Simulation summary

## NiAs-type BaO [P63/mmc], -2% biaxial strain in the (10-10) plane
DD-PBE0 results
calculated VBM–CBM gap: 4.23 eV
expt.: unstrained BaO (rocksalt, Fm-3m): band gap 4.0 eV

## icosahedral boron arsenide (B6As), strained +2.25% in shear between [0001] and [11-20]
DFT (LDA) results
E_strain: 2.567 meV atom⁻¹
shear stress τ: 4.087 GPa

## C2 Hf1 Ta1 [R-3m, rhombohedral], biaxial ε∥ = -3%, (10-10) plane
DFT-PBEsol results
density of states N(E) averaged over approximately EF ± 0.2 eV: 0.261 states/eV per atom
Fermi-surface average of vF: 7.501 10⁵ m/s
E_strain: 44.70 meV atom⁻¹
mean in-plane stress σ∥ (positive = tensile): -21.57 GPa

## Ga1 In2 P1 Sb2 [I-4m2, tetragonal]
DFT-r2SCAN results
bulk elastic modulus: 54 GPa

## Ag3 Au2 Y3 [P-62m, hexagonal]
DFT-PBEsol results
density of states N(E) averaged over approximately EF ± 0.2 eV: 0.610 states/eV per atom

## Hg2 S5 Se2 Zn5 [R3m, rhombohedral]
DFT-HSE06 results
calculated VBM–CBM gap: 1.72 eV

## Bi2Te3 [P21/m]
PBEsol0 results
calculated VBM–CBM gap: 1.94 eV
expt.: Bi2Te3 (rhombohedral tetradymite, R-3m): band gap 0.13 eV (earlier experiments)

## Li1 O6 Os1 Y2 [P21/c, monoclinic]
SevenNet-0 (machine-learned potential) results
cell volume per atom: 11.7 A^3/atom

## Bi2 Co1 Hf4 Zr2 [Amm2, orthorhombic]
DFT (LDA) results
density of states N(E) averaged over approximately EF ± 0.2 eV: 0.707 states/eV per atom

## NaSe [Cmce]
DFT-PBEsol results
calculated VBM–CBM gap: 0.85 eV

## O4 Pd1 Pt1 Rb2 [Amm2, orthorhombic]
DFT-PBEsol results
cell volume per atom: 21.4 A^3/atom

## C8 Si5 Ta3 [P3m1, trigonal]
DFT-PBEsol results
density of states N(E) averaged over approximately EF ± 0.4 eV: 0.313 states/eV per atom

## Co4 Cu1 Zr1 [F-43m, cubic], parallel spins
DFT-r2SCAN results
net spin moment: 0.94 μB/atom

## B3 In3 N4 P2 [Amm2, orthorhombic]
r2SCAN+D3(BJ) results
crystallographic density Dx: 4.457 g/cm³
average nearest-neighbour interatomic distance: 1.722 Å
lattice parameter a: 5.277 Å
unit cell dimension b: 2.856 Å
unit cell dimension c: 24.46 Å
mean distance between the P site and its first-shell neighbors: 2.453 Å

## As3 W1 Y1 [P21/m, monoclinic], biaxial ε∥ = -0.5%, (001) plane
DFT-PBEsol results
E_strain: 0.281 meV atom⁻¹
mean in-plane stress σ∥ (positive = tensile): -0.272 GPa

## Ga6 S1 Se5 [P3m1, trigonal]
rev-vdW-DF2 results
calculated minimum direct band gap: 0.718 eV

## Ni7 W1 [Fm-3m, cubic], uniaxial [111] strain of +0.8%
MEAM (force field) results
E_strain: 0.866 meV atom⁻¹
tension-positive uniaxial stress: 3.027 GPa

## F6 Hg1 Pd1 [R-3, rhombohedral]
DFT-PBEsol results
cell volume per atom: 13.9 A^3/atom

## Al4 Co2 Ir1 Pt1 [R-3m, rhombohedral]
DFT-PBEsol results
E_f: -0.78 eV/atom

## H1 I1 [Pnma, orthorhombic]
PET-OMat-S+D3(BJ) (machine-learned potential) results
cell volume per atom: 27.2 A^3/atom
expt.: H1 I1 (C2/c): volume 28.91 Å³/atom (diffraction)

## HfSn3S7Se [R3m]
TASK results
calculated VBM–CBM gap: 1.43 eV

## VPtS2Se2 [Pm]
HSE06+D3(BJ) results
highest spin moment of any atom: 1.608 Bohr magnetons

## antiperovskite Sr3SnO [Pm-3m, cubic], biaxially strained by -3% in the (001) plane, cell otherwise fixed
DFT-r2SCAN results
reflectance R at λ = 589 nm: 32.77 %
refractive index at a wavelength of 589 nm: 3.149
absorption index k at 589 nm: 1.234
refractive index at a wavelength of 193 nm: 1.012
absorption index k at 193 nm: 1.395

## SrY2F8 [P4/mmm]
DFT-PBEsol results
bulk elastic modulus: 72 GPa